Task: estimate the HISS result for ZnCd5S4Se2 [Cm, No. 8].
Answer: calculated minimum vertical band gap 2.373 eV

Task: estimate the HSE03 result for Sn3Ge4C [P3m1] (+2% uniaxial strain along [0001], other dimensions held) (remark: doubtful).
Answer: density of states within about 0.2 eV of the Fermi energy 0.118 states/eV per atom

In experiments on SrIn2O4 (Pnma), the volume is 13.10 Å³/atom (diffraction).
Q: What does SevenNet-0 (machine-learned potential) give for strontium indate (SrIn2O4) [P2_1/m, No. 11]?
A: The cell volume per atom is 15.3 Å³/atom.

Q: What does r²SCAN+rVV10 give for WTlOIBr3 [Cm, No. 8]?
A: The ΔEf is -1.15 eV/atom.

Q: What does r²SCAN give for ordered Cd0.75Zn0.25Te [Amm2, No. 38] (-3% uniaxial strain along [100])?
A: The E_strained − E_unstrained is 4.362 meV/atom and the applied uniaxial stress (σ > 0 for tension) is -1.401 GPa.

Task: estimate the EAM (force field) result for PtPd3 [I4/mmm, No. 139].
Answer: cell volume per atom 14.6 Å³/atom

As measured, unstrained Ge (Fd-3m) has a volume of 22.63 Å³/atom (diffraction).
Q: What does r²SCAN give for hexagonal-diamond germanium [P6_3/mmc, No. 194] (-2% uniaxial strain along [1-100])?
A: The cell volume per atom is 22.5 Å³/atom.

Task: estimate the GGA-PBEsol result for Al2InP3 [P6_322, No. 182] (-3.6% biaxial strain in the (10-10) plane).
Answer: cell volume per atom 17.0 Å³/atom

In experiments on SrAl2O4 (P21), the volume is 13.71 Å³/atom (diffraction).
Task: estimate the r²SCAN+D3(BJ)-ATM result for strontium aluminate (SrAl2O4) [Pnma, No. 62].
Answer: cell volume per atom 10.1 Å³/atom

Q: What does r²SCAN give for CaCu2Au3 [P6/mmm, No. 191] (on the lattice of CaCu2Zn3)?
A: The density of states within about 0.2 eV of the Fermi energy is 0.291 states/eV per atom, the orientationally averaged unscreened plasma frequency is 5.974 eV, the basal-plane Drude plasma energy ħω_p is 4.978 eV, the c-axis Drude plasma frequency is 7.583 eV, the directionally averaged resistivity–mean free path product is 12.04 10⁻¹⁶ Ω m² and the ρ0λ within the basal plane is 16.02 10⁻¹⁶ Ω m².

Q: What does r²SCAN give for CoPdAgIn [Pmmm, No. 47]?
A: The cell volume per atom is 16.1 Å³/atom.

Q: What does HSE12+SOC give for Ta5Cr [P4/mmm, No. 123]?
A: The calculated bandgap is 0.00 eV.

Q: What does GGA-PBEsol give for MgCu2Sn [P4/mmm]?
A: The ΔEf is -0.05 eV/atom.

Q: What does MACE-MPA-0 (machine-learned potential) give for pyrochlore Lu2V2O7 [Fd-3m, No. 227] (at 12 GPa) (remark: without LO-TO splitting)?
A: The top zone-centre optical mode is 708 1/cm.

When CdTe (F-43m) is measured, the volume is 34.01 Å³/atom (diffraction).
Task: estimate the Stillinger-Weber (force field) result for zinc-blende cadmium telluride [F-43m, No. 216].
Answer: cell volume per atom 34.0 Å³/atom

Experimentally, unstrained GeS2 (I-42d) has a volume of 22.88 Å³/atom (diffraction).
Q: What does PET-OMat-S (machine-learned potential) give for germanium disulfide (GeS2) [I-42d, No. 122] (+3% biaxial strain in the (001) plane)?
A: The cell volume per atom is 26.3 Å³/atom.